Computed values

With r2SCAN, we obtain for CuAlC2O6 (R-3) an elastic constant C33 of 123.9 GPa and an elastic constant C44 of 5.45 GPa.
With PBEsol, we obtain for Al5N4As (I-4) an elastic constant C33 of 244.2 GPa, an elastic constant C44 of 130.2 GPa, a VRH Poisson's ratio of 0.271, an empirical-model Hv of 13.03 GPa, a longitudinal sound velocity v_l (polycrystalline) of 8.734 km s⁻¹ and a S-wave velocity of the polycrystalline material of 4.895 km s⁻¹.
With PBE, we obtain for NbP (P-6m2) an elastic constant C33 of 387.7 GPa and an elastic constant C44 of 182.2 GPa.
With PBEsol, we obtain for Pb2SSe (R-3m) an elastic constant C33 of 81.20 GPa, an elastic constant C44 of 49.30 GPa, a VRH Poisson's ratio of 0.267, a longitudinal sound velocity v_l (polycrystalline) of 3.497 km s⁻¹, a S-wave velocity of the polycrystalline material of 1.973 km s⁻¹ and a Debye temperature derived from elastic moduli of 217.7 K.
Calculations on wurtzite GaN (P63mc) with AM05 yield an elastic constant C33 of 381.1 GPa, an elastic constant C44 of 93.42 GPa, a VRH Poisson's ratio of 0.255, an empirical-model Hv of 16.51 GPa, a longitudinal sound velocity v_l (polycrystalline) of 7.360 km s⁻¹ and a S-wave velocity of the polycrystalline material of 4.224 km s⁻¹. Measurements on it find a C33 of 398 GPa (wurtzite), a C44 of 105 GPa (298 K), a Poisson's ratio of 0.23 (biaxial strain, survey of literature data, x-ray lattice strain), a microindentation hardness of 12 GPa (300 K), a longitudinal speed of sound of 7.8 km/s (from the single-crystal elastic constants) and a transverse speed of sound of 4.444 km/s (single crystal, average of measured single-crystal elastic constants).
With r2SCAN, we obtain for In2GaP2As (P3m1) an elastic constant C33 of 141.4 GPa, an elastic constant C44 of 31.85 GPa, a VRH Poisson's ratio of 0.273, an empirical-model Hv of 5.541 GPa, a longitudinal sound velocity v_l (polycrystalline) of 4.911 km s⁻¹ and a S-wave velocity of the polycrystalline material of 2.743 km s⁻¹.
With PBE, we obtain for Al4Sb3As (P3m1) an elastic constant C33 of 111.8 GPa and an elastic constant C44 of 24.30 GPa.
With revPBE, we obtain for wurtzite MgTe (P63mc) an elastic constant C33 of 53.54 GPa, an elastic constant C44 of 10.87 GPa, a VRH Poisson's ratio of 0.330, a longitudinal sound velocity v_l (polycrystalline) of 3.686 km s⁻¹, a S-wave velocity of the polycrystalline material of 1.855 km s⁻¹ and a Debye temperature derived from elastic moduli of 188.8 K.
Calculations on aleksite (PbBi2S2Te2) with rVV10 yield an elastic constant C33 of 45.35 GPa, an elastic constant C44 of 22.61 GPa and a VRH Poisson's ratio of 0.264.
With PBE, we obtain for HfN (P63/mmc) an elastic constant C33 of 562.3 GPa, an elastic constant C44 of 134.5 GPa, a VRH Poisson's ratio of 0.230, a longitudinal sound velocity v_l (polycrystalline) of 5.993 km s⁻¹, a S-wave velocity of the polycrystalline material of 3.550 km s⁻¹ and a Debye temperature derived from elastic moduli of 517.1 K. When HfN (B1, Fm-3m) is measured, the Debye temperature is 421 K (calorimetric, computed per mole of metal atoms, not per mole of all atoms, low-temperature specific heat). When HfN (Fm-3m) is measured, the Poisson's ratio is 0.28 (sound velocity).
With LDA, we obtain for BN (P-6m2) an elastic constant C33 of 36.15 GPa and an elastic constant C44 of 7.23 GPa.
Calculations on GeSi11 (P3m1) (keeping the SnSi11 lattice) with PBEsol yield an elastic constant C33 of 170.1 GPa, an elastic constant C44 of 53.77 GPa, a VRH Poisson's ratio of 0.194, a longitudinal sound velocity v_l (polycrystalline) of 7.886 km s⁻¹, a S-wave velocity of the polycrystalline material of 4.858 km s⁻¹ and a Debye temperature derived from elastic moduli of 577.9 K.